First-principles data

PET-MAD-S 1.6 (machine-learned potential) predicts that W incorporated on the Nb sublattice in Sr$_3$Nb$_4$O$_{12}$ (space group Im-3, cubic) (1 in 8) (remark: doubtful) has an energy of substitution of 2.27 eV.

r2SCAN gives Ni incorporated on the Rh sublattice in La$_7$Rh$_3$ (space group P6$_3$mc, hexagonal) (1 in 12) (remark: doubtful) an energy of substitution of 1.10 eV.

r²SCAN+SOC predicts that Hg incorporated on the Au sublattice (site 1 of 2) in La$_2$Au$_3$Ag (space group Fmmm, orthorhombic) (1 in 18) has a density of electronic states g(E) within roughly 0.4 eV on either side of the Fermi level of 0.694 states/eV per atom.

HSE06 gives Br incorporated on the O sublattice (4-fold site) in Zr$_3$GeO$_8$ (space group Fmm2, orthorhombic) (1 in 16) an energy of substitution of 6.84 eV.

BEEF-vdW gives a neutral Ni-on-Cr antisite in CrNi9Cu2 (space group P4/mmm) (48-atom cell) (remark: doubtful) a total magnetization of the cell of 19.94 μB.

SevenNet-0 (machine-learned potential) predicts that BaMn$_2$Bi$_2$(101) (space group I4/mmm, tetragonal) (12.9 Å film) (remark: not the ground state) has a γ$_{surf}$ of 0.34 J/m^2.

r²SCAN+SOC gives NaLuSe$_2$(11-20) (space group R-3m, rhombohedral) (4.0 Å film) an electron affinity of 2.77 eV.

PET-OMat-S (machine-learned potential) gives W$_4$B$_3$(010) (space group C2/m, monoclinic) (7.7 Å film) a γ$_{surf}$ of 3.42 J/m^2.

r2SCAN gives Ti$_4$FeNi(010) (space group Cmmm, orthorhombic) (14.3 Å film) (remark: doubtful) a work function Φ of 3.84 eV.

SOGGA predicts that LaRuRhSiP (space group C2) has a density of electronic states g(E) within roughly 0.4 eV on either side of the Fermi level of 0.452 states/eV per atom and a ΔH$_{mix}$ relative to LaRu$_2$SiP (I4mm) and LaRh$_2$SiP (I4mm) of -3.019 meV atom⁻¹.

MVS gives a (0001)-oriented slab of Pt$_2$AuSn$_4$ (about 9 Å thick (on the ordered crystal's own axes)) a work function Φ of 4.10 eV.

rVV10 predicts that HgTeSe2 (space group C2/m) has a volume of 28.8 Å^3/atom.

HISS gives Nb$_2$Co$_2$In(101) (space group P4/mbm, tetragonal) (7.0 Å film) (remark: doubtful: it includes the strain energy of another functional's geometry) a γ$_{surf}$ of 2.25 J/m^2.

MS2 predicts that the (10-10) surface of BaMg2FeH8 (space group P-3m1) (3.9 Å film) has a calculated band gap of 2.34 eV.

HSE06 gives InGa$_4$AlAs$_6$ (space group P3, trigonal) a calculated band gap of 1.18 eV.

PBEsol predicts that a neutral missing Bi atom in LaBiO$_3$ (space group R-3, rhombohedral) (30-atom cell, from the pure elements) has an E$_f$ of 4.05 eV.

r2SCAN gives BeCdHgS$_3$(11-20) (space group P3m1, trigonal) (3.9 Å film) an ionization energy of 6.34 eV.

r2SCAN gives TaSn2 (space group Fddd) a lattice parameter a of 5.668 Å, a b lattice parameter of 9.830 Å, a c lattice constant of 19.25 Å, a D$_{calc}$ of 10.36 g/cm³, a mean nearest-neighbor separation of 2.885 Å and a shortest interatomic distance of 2.838 Å. Measurements on it find a = 5.628, b = 9.801, c = 19.177 Å (diffraction, on the paper's own axes).

r²SCAN+rVV10 gives NbPt$_2$SeS$_2$Te$_3$ (space group Cm, monoclinic) a formation energy from the elements of -0.46 eV atom⁻¹.

r2SCAN gives a neutral missing N atom (site 2 of 3) in Zr$_3$Nb$_2$MoN$_6$ (space group P-6m2, hexagonal) (48-atom cell, from the pure elements) an E$_f$ of 3.27 eV.

r2SCAN predicts that Sc2InSi2 (space group P4/mbm) has a calculated band gap of 0.00 eV.

AM05 gives LaZrSi (space group P4/nmm) a density of electronic states g(E) within roughly 0.2 eV on either side of the Fermi level of 1.316 states/eV per atom.

r²SCAN+rVV10 predicts that a 2D form of TlF (thallium(I) fluoride) (space group Pbcm, orthorhombic) (2 layers) has a mean nearest-neighbor separation of 2.428 Å, a thickness d from the bottommost to the topmost atom of 9.368 Å and an average interlayer distance d of 6.163 Å.

HLE17 predicts that AgBGeO$_4$(100) (space group I-4, tetragonal) (4.9 Å film) has a calculated direct gap E$_g$,dir of 3.925 eV.